formula; symmetry; case; functional; average volume per atom [Å³ per atom]; experimental value
Au7 Ni2 Sb1 Sn2; P3̄m1; at a pressure of 12 GPa; PET-OMat-S (machine-learned potential); 16.8; -
CrPt; P4/mmm; -1% uniaxial strain along [001]; PET-OMat-S (machine-learned potential); 13.4; -
Ag6AsPS6; R3; at 1.5 GPa; r2SCAN+D3(BJ); 19.8; -
C₁₄H₁₂N₂O₄; P1̄; at a pressure of 6 GPa; r2SCAN+D3(BJ); 7.3; C14H12N2O4 (P-1) at ambient pressure: volume 9.71 Å³/atom (173 K, diffraction)